Simulation summary

At the rVV10 level, triclinic C12H10Cl2HgN2O4 (P-1, triclinic) (under biaxial strain of -4.5% in the (001) plane) shows a volume per atom of 10.5 Å³ per atom. Measurements on unstrained C12H10Cl2HgN2O4 (P-1) find a volume of 11.63 Å³/atom (298 K, diffraction).
At the PBEsol+SOC level, tetragonal Ce2O2Te (I4/mmm, tetragonal) shows a magnetization M of 0.38 μB per atom.
According to PBEsol, monoclinic ordered Cu2SnSe0.5S0.5Te2 (Cm, monoclinic) has a volume per atom of 25.6 Å³ per atom.
According to r²SCAN, rhombohedral Sn7S3SeTe3 (R3m, rhombohedral) has a ΔH_f of -0.33 eV per atom.
At the rVV10 level, triclinic C12H4I4Se2S4 (P-1, triclinic) (at a pressure of 6 GPa) shows a computed VBM–CBM gap of 0.00 eV.
According to r²SCAN, MgK2SiTeSe3 (Cm) has a ΔH_f of -1.12 eV per atom.
According to PBEsol, tetragonal Ag2Cu2O3 (I41/amd, tetragonal) (at a pressure of 3 GPa) (remark: doubtful) has a magnetization M of 0.07 μB per atom.
At the vdW-DF-cx level, rhombohedral Ba2MgB2O6 (R-3m, rhombohedral) shows a volume per atom of 12.4 Å³ per atom. Experiment gives it a volume of 12.38 Å³/atom (diffraction).